HSE06 run on zinc-blende AlP [F-43m] finished: calculated smallest direct band-gap energy Eg,dir = 4.13 eV; vs observed: smallest direct gap = 3.62 eV (experimental value from Madelung's handbook)
r2SCANh run on magnesium tetraboride (MgB4) [Pnma, #62] finished: mean atomic volume = 8.8 A^3/atom; vs observed: volume = 9.04 Å³/atom (diffraction)
B3LYP run on eta-TiNi3 [P63/mmc] finished: formation energy per atom = -0.48 eV per atom; vs observed: formation enthalpy = -0.363 eV/atom (hexagonal, 298 K)
AM05 run on BiBa6B3S12 [P2_1/c, #14] finished: unit-cell parameter a = 12.864 angstrom, cell parameter along the b axis = 21.022 angstrom, lattice constant c = 8.384 angstrom, interaxial angle β = 101.83 deg
r²SCAN run on helvine (Mn4Be3Si3O12S) finished: m_spin(Mn) = 4.04 μ_B
BEEF-vdW run on rhombohedral perovskite lanthanum aluminum oxide finished: calculated smallest direct band-gap energy Eg,dir = 4.07 eV; vs observed: band gap = 5.6 eV (perovskite)
PBEsol, Reuss's bound at 300 K, on the crystal relaxed again in that run on CuSiO3·H2O [R-3, #148] finished: bulk modulus B = 91 GPa
revPBE+D3 run on tetragonal dimanganese boride [I4/mcm, #140] (remark: in its own antiferromagnetic order) finished: net spin moment = 0.00 μB/atom
HSEsol run on rhombohedral perovskite caesium germanium bromide finished: calculated smallest direct band-gap energy Eg,dir = 1.56 eV
LAK run on stannite-type CCoTS finished: m_spin(Co) = 2.41 μ_B
BLYP run on indium(III) chloride (InCl3) [C2/m, #12] (remark: it relaxed far from the starting structure) finished: formation energy per atom = -1.12 eV per atom; vs observed: formation enthalpy = -128.5 kcal/mol (298 K)
LAK run on rock-salt NaCl [Fm-3m] finished: zone-center TO phonon frequency = 185 cm⁻¹; vs observed: zone-centre TO phonon = 162 cm⁻¹ (NaCl type)
MS2 run on BN [F-43m] (remark: without LO-TO splitting) finished: ω_max(Γ) = 1085 cm⁻¹; vs observed: highest zone-centre phonon = 1056 cm⁻¹ (zinc blende (cubic), Raman scattering)
r2SCAN+rVV10 run on potassium nonahydridorhenate(VII) (K2ReH9) [P-62m, #189] finished: formation energy per atom = -0.33 eV per atom
vdW-DF3-opt2 run on phenakite-type lithium tetrafluoroberyllate finished: mean atomic volume = 10.9 A^3/atom; vs observed: volume = 10.82 Å³/atom (diffraction)
revPBE run on B2 TiNi [Pm-3m] finished: net spin moment = 0.00 μB/atom
r2SCAN+D3 run on Zn2EuP2 [P-3m1, #164] finished: net spin moment = 1.40 μB/atom; vs observed: saturation moment per atom = 1.4 μB (trigonal anti-La2O3 (CaAl2Si2) type, single crystal, in a saturating field, magnetisation versus field)
BEEF-vdW, with its ensemble's spread run on bowieite (rhodium sesquisulfide) finished: formation energy per atom = -0.45 eV per atom; vs observed: formation enthalpy = -260 kJ/mol (298 K, thermochemical tables)
G₀W₀@r2SCAN run on Bi7O5F11 [C2, #5], at the r2SCAN geometry finished: calculated VBM–CBM gap = 6.02 eV; vs observed: band gap = 4.05 eV (UV-vis diffuse reflectance)
BLYP run on niobium pentabromide (NbBr5) [P-1, #2] (remark: it relaxed far from the starting structure) finished: calculated VBM–CBM gap = 1.64 eV; vs observed: NbBr5 (phase not stated): band gap = 2.0 eV
BEEF-vdW run on α-tin(II) sulfide finished: formation energy per atom = -0.50 eV per atom; vs observed: formation enthalpy = -100 kJ/mol (298 K)
r2SCAN+D3 run on scheelite-type barium molybdate [I4_1/a, #88] (remark: the highest polar mode's) finished: zone-center TO phonon frequency = 817 cm⁻¹
r²SCAN run on SrGeO3 [Pm-3m] finished: static dielectric constant ε0 = 19.6; vs observed: static permittivity = 100 (perovskite, approximate, powder compact, capacitance at 100 kHz, decompressed high-pressure phase, far-IR reflectivity and capacitance)
revPBE run on rock salt calcium selenide [Fm-3m, #225] finished: formation energy per atom = -1.97 eV per atom; vs observed: formation enthalpy = -88 kcal/mol (298 K)